crystal; space group; method; volume [Å3/atom]; measured
Se; Cmme, #67; r2SCAN+D3(BJ); 29.7; Se (P21/c): volume = 29.25 Å³/atom (150 K, diffraction)